Computed values

formula & space group & case & functional & remark & result & observed \\
\hline
FePtNi₂ & F4̄3m & - & PBEsol & doubtful & electronic density of states near the Fermi level (within about 0.2 eV) 2.477 states/eV per atom; mean Fermi speed 1.454 10⁵ m/s & - \\
Ga3AlO6 & Cm & -1% biaxial strain in the (010) plane & PBEsol & doubtful & hole effective mass mh* harmonically averaged over directions 3.140 mₑ & - \\
KGe₂Br₅ & I4/mcm & - & PBEsol & - & Debye temperature derived from elastic moduli 151.6 K & - \\
Pd5NiGe3 & Amm2 & - & PBEsol & - & E_f -0.54 eV/atom & - \\
Ti₃GeO₈ & Cm & (100) in-plane biaxial strain of +3%, no out-of-plane cell relaxation & revPBE & - & computed lowest direct bandgap 2.472 eV & - \\
Cr3SiP & Pnma & - & PBE & - & E_f -0.30 eV/atom & - \\
3R-LaCuO₂ & - & under biaxial strain of -0.75% in the (0001) plane & PBE & - & strain-induced change in total energy 1.072 meV atom⁻¹; mean in-plane normal stress in the tension-positive convention -1.245 GPa & - \\
β-LaSc3B4O12 & R32 & - & PBE & - & E_f -3.05 eV/atom & - \\
La₂Ag₃Cu₃Al₄ & Amm2 & - & LAK & - & electronic density of states near the Fermi level (within about 0.4 eV) 0.411 states/eV per atom & - \\
Li₄TeSeO₈ & Amm2 & under biaxial strain of +3% in the (001) plane & SCAN & doubtful & hole effective mass mh* harmonically averaged over directions 3.092 mₑ & - \\
KAs4O6I & P6/mmm & +1.5% biaxial strain in the (0001) plane & PET-OMat-S (machine-learned potential) & - & volume per atom 20.3 A^3/atom & unstrained KAs4O6I (P6/mmm): volume 18.45 Å³/atom (diffraction) \\
ordered Mg₀.₈Zn₀.₂O & R3̄m & - & PBE & - & computed Eg 3.24 eV & - \\
C14 Laves phase BaMg₂ & - & - & PBE & - & E_f -0.09 eV/atom & formation enthalpy -6.4 kJ/mol (MgZn2 type (C14), 298 K) \\
NiWNb2Mo4 & P4/mmm & +1.5% biaxial strain in the (001) plane & PBE & doubtful & strain-induced change in total energy 7.882 meV atom⁻¹ & - \\
L10 NiFe & P4/mmm & 9 GPa & PBEsol & - & computed Eg 0.00 eV & - \\
K₂NiF₄ & I4/mmm & +3.38% [100]/[001] shear strain & SevenNet-l3i5 (machine-learned potential) & - & strain-induced change in total energy 0.938 meV atom⁻¹; shearing stress (τ) 0.580 GPa & - \\
Hf₃Co₃Ge₂Si & P6̄2m & using the Ti₃Co₃Ge₂Si cell parameters & PBEsol & - & electronic density of states near the Fermi level (within about 0.2 eV) 0.641 states/eV per atom & - \\
Ga₃RuC₄ & Immm & - & LDA & - & electronic density of states near the Fermi level (within about 0.2 eV) 0.176 states/eV per atom & - \\
ordered Ba₀.₅Sr₀.₅ZrO₃ & P4/mmm & +2.25% [100]/[001] shear strain & PBE0@PBE & - & computed lowest direct bandgap 6.026 eV & - \\
delta-MoN & P6₃mc & under biaxial strain of -2% in the (0001) plane & LDA & - & electronic density of states near the Fermi level (within about 0.4 eV) 0.426 states/eV per atom; strain-induced change in total energy 17.49 meV atom⁻¹; mean in-plane normal stress in the tension-positive convention -14.13 GPa & - \\
PtFe & P-6m2 & - & PBEsol & - & volume per atom 13.5 A^3/atom & PtFe (P4/mmm): volume 13.80 Å³/atom (diffraction) \\
Ti₃Ta₅C₄ & P3m1 & -1.5% uniaxial strain parallel to [0001] & PBE & - & computed Eg 0.00 eV & - \\
Ru₆Ge₂Si & P6̄ & under biaxial strain of +1% in the (0001) plane & WC & - & electronic density of states near the Fermi level (within about 0.2 eV) 0.814 states/eV per atom & - \\
Au₄InBi & R3 & under biaxial strain of -1.5% in the (0001) plane & PBEsol & - & (0001) out-of-plane strain 1.843 % & - \\
HfVO₄ & I4̄m2 & under biaxial strain of -3% in the (001) plane & PBE & doubtful & strain-induced change in total energy 19.94 meV atom⁻¹ & - \\
PtCoNiAl & P4mm & on the lattice of TiCoNiAl & PBE & - & intraband plasma frequency ωp (E ∥ c) 3.016 eV; direction-averaged ρλ 11.30 10⁻¹⁶ Ω m²; ab-plane ρ × λ 9.531 10⁻¹⁶ Ω m²; c-axis resistivity–mean free path product 18.01 10⁻¹⁶ Ω m² & - \\
cubic RbPbI3 & Pm-3m & - & r²SCAN & - & conduction-band effective mass 0.18 mₑ & - \\
Li4PtPdF12 & R-3m & - & PET-MAD-S 1.6 (machine-learned potential) & - & lowest q = 0 optical phonon frequency ν_opt (minus sign if imaginary) -142.0 1/cm & - \\
Mn₃Ga & Pm3̄n & - & WC & - & magnetization M 0.29 μB/atom & Mn3Ga (D022, I4/mmm): saturation moment per atom 0.26 μB \\
ordered Mg₀.₅Zn₀.₅Cu₃ & P4/mmm & - & LAK & doubtful: it includes the strain energy of another functional's geometry & E_f -0.03 eV/atom & - \\
ordered Ba₀.₅Sr₀.₅Hf₀.₅Zr₀.₅O₃ & P4/nmm & +4.5% [001]/[110] shear strain & PBEsol & doubtful & hole effective mass mh* harmonically averaged over directions 1.229 mₑ & - \\
NaMoS₃ & Pm3̄m & 3 GPa & LDA & - & lowest q = 0 optical phonon frequency ν_opt (minus sign if imaginary) -38.46 1/cm & - \\